{"formula": "Bi1 Ca2 I1", "sg": "R-3m", "xc": "MACE-MPA-0 (machine-learned potential)", "elastic stiffness coefficient c44 [GPa]": 9.48, "polycrystalline Poisson's ratio ν (Hill average)": 0.316, "longitudinal acoustic velocity (polycrystalline average) [km/s]": 2.810, "polycrystalline transverse sound velocity [km/s]": 1.457, "ΘD (elastic) [K]": 145.3}
{"formula": "O6 Sr1 Te1 Zr1", "sg": "P312", "xc": "SevenNet-l3i5 (machine-learned potential)", "remark": "without LO-TO splitting", "highest Γ-point phonon frequency [cm⁻¹]": 665}
{"formula": "C1 Te2", "sg": "P4_2/mnm", "case": "pressurized to 0.5 GPa", "xc": "PBEsol+D3(BJ)", "average volume per atom [Å^3/atom]": 27.4}
{"formula": "Cs3VO2S2", "sg": "Imm2", "xc": "PET-MAD-S 1.6 (machine-learned potential)", "softest optical mode frequency at q = 0 (negative if unstable) [cm⁻¹]": -34.61}
{"formula": "orthorhombic LaCrO3", "expt.": "optical gap 3.4 eV (orthorhombic, optical measurement)", "xc": "DFT-HSE06", "remark": "not the ground state", "calculated band gap Eg [eV]": 3.61}
{"formula": "Al2 Cu1 Mn1 Pt2 Ti2", "sg": "P-4m2", "xc": "DFT-PBEsol", "bulk elastic modulus [GPa]": 194}
{"formula": "Ac1 As2 Li3", "sg": "P-3m1", "xc": "DFT-PBEsol", "calculated band gap Eg [eV]": 0.52}
{"formula": "C6H12Cl2HgN4O3", "sg": "P-1", "expt.": "volume 10.76 Å³/atom (294 K, diffraction)", "xc": "r2SCAN+rVV10", "average volume per atom [Å^3/atom]": 10.3}
{"formula": "FePtCu2", "sg": "I-4m2", "xc": "DFT-r2SCAN", "electronic DOS in a window of about ±0.2 eV centered on the Fermi energy [states/eV per atom]": 0.581, "⟨vF⟩ [10⁵ m/s]": 3.406, "spin polarisation of the electronic states near the Fermi level [%]": -58.68, "maximum spin magnetic moment on a single atom [μ_B]": 3.352, "M_orb for the most magnetic atomic species [μ_B]": 0.053}
{"formula": "Ca3 Cd1 Nb2 O9", "sg": "P-3m1", "xc": "DFT-HSE06", "calculated band gap Eg [eV]": 4.34}
{"formula": "Nb2 Ru5", "sg": "R-3m", "xc": "DFT-PBEsol", "elastic stiffness coefficient c33 [GPa]": 478.6, "elastic stiffness coefficient c44 [GPa]": 26.51, "polycrystalline Poisson's ratio ν (Hill average)": 0.392, "longitudinal acoustic velocity (polycrystalline average) [km/s]": 5.645, "polycrystalline transverse sound velocity [km/s]": 2.381, "ΘD (elastic) [K]": 328.3}
{"formula": "C6H12", "sg": "P21/c", "expt.": "volume 8.02 Å³/atom (110 K, diffraction)", "xc": "rVV10", "average volume per atom [Å^3/atom]": 7.4}
{"formula": "Ge1 Se4 Sn3", "sg": "R3m", "xc": "PET-MAD-S 1.6 (machine-learned potential)", "bulk elastic modulus [GPa]": 14}
{"formula": "Al2 Mn2 Si1", "sg": "P-3m1", "xc": "DFT (LDA)", "magnetic moment per atom [μ_B/atom]": 0.66}
{"formula": "In3AlN2As2", "sg": "P3m1", "xc": "DFT-r2SCAN", "calculated band gap Eg [eV]": 0.00}
{"formula": "PbSnMgSe3", "sg": "P21/m", "xc": "PBE0", "calculated minimum direct band gap [eV]": 2.216}